DFT results

Task: estimate the PBEsol result for rhombohedral MgHgZn2Se4 in R3m.
Answer: calculated smallest direct gap 0.331 eV

Q: What does WC give for orthorhombic AgCuO2 in Pmmm?
A: The formation energy is -0.4 eV per atom.

Task: estimate the r2SCAN result for cubic Ir3Rh in Pm-3m.
Answer: lowest optical phonon at the zone centre (negative if imaginary) 141.0 cm⁻¹, electron-phonon coupling constant λ 0.441 and electrons' mean free path at 300 K 7.490 nm

Q: What does HSE06 give for Al2PSb in R3m (on the lattice of Ga2PSb)?
A: The calculated band gap is 1.0 eV.

Task: estimate the optB88-vdW result for hexagonal WZrGe2 in P-6m2.
Answer: mean Fermi velocity 3.677 10⁵ m/s

Task: estimate the HSE06 result for rhombohedral RbBe2BO3F2 in R32.
Answer: calculated band gap 7.7 eV
Measurements on it find an optical gap of 7.75 eV (UV absorption edge).

Q: What does GW (G0W0@HSE06) give for ScAl3N4 in Amm2 (+1% biaxial strain in the (010) plane)?
A: The calculated smallest direct gap is 4.813 eV.

Task: estimate the LDA result for anti-CdCl2-type diyttrium carbide (+1.6% biaxial strain in the (0001) plane).
Answer: lowest optical phonon at the zone centre (negative if imaginary) 133.5 cm⁻¹

Q: What does r2SCAN give for trigonal SrMgAg2In2 in P-3m1?
A: The resistivity at 300 K is 17 μΩ cm.

Q: What does PBEsol give for tetragonal Cd4HgO5 in I4/m?
A: The lowest optical phonon at the zone centre (negative if imaginary) is 79.47 cm⁻¹.

Task: estimate the PBEsol result for tetragonal Li2CdGeSe4 in I-42m.
Answer: hole mass (harmonic mean over directions) 0.592 m_e

Task: estimate the r2SCAN result for BeZnS2 in Pmc21.
Answer: volume 17 Å³ per atom